First-principles data

Crystal & Space group & Case & lab value & Method & Remark & Result \\
\hline
tetragonal BaFCl & P4/nmm, tetragonal & - & volume = 23.25 Å³/atom (diffraction) & PET-OMat-S+D3(BJ) (machine-learned potential) & - & mean atomic volume 23.6 Å^3/atom \\
orthorhombic BaDyMn$_2$O$_6$ & Cmmm, orthorhombic & - & - & PBE+U & - & cell parameter a 7.758 angstrom; unit-cell edge length b 7.963 angstrom; unit cell dimension c 7.743 angstrom \\
tetragonal ordered SbOBr$_{0.5}$I$_{0.5}$ & P4mm, tetragonal & - & - & MACE-MPA-0+D3(BJ) (machine-learned potential) & without LO-TO splitting & highest-frequency Γ mode without LO–TO splitting 433 cm⁻¹ \\
cubic perovskite BZO & - & relaxed from orthorhombic Amm2 & - & rigid-ion Morse (force field) & - & structural energy difference relative to the P63/mmc form -95.05 meV/atom \\